ZrMoN2 [P-6m2] / WC / density of states within about 0.2 eV of the Fermi level: 0.417 states/eV per atom / mean Fermi velocity: 4.686 10⁵ m/s
Fe<sub>3</sub>Ge (iron germanide) [Pm-3m, #221] / DFT (PBEsol) / density of states within about 0.2 eV of the Fermi level: 0.752 states/eV per atom / mean Fermi velocity: 2.363 10⁵ m/s / spin polarisation near the Fermi level: -62.54 % / largest spin moment on one atom: 2.103 μB; vs lab value: ordered moment 2.2 μB (for Fe, by magnetisation measurements)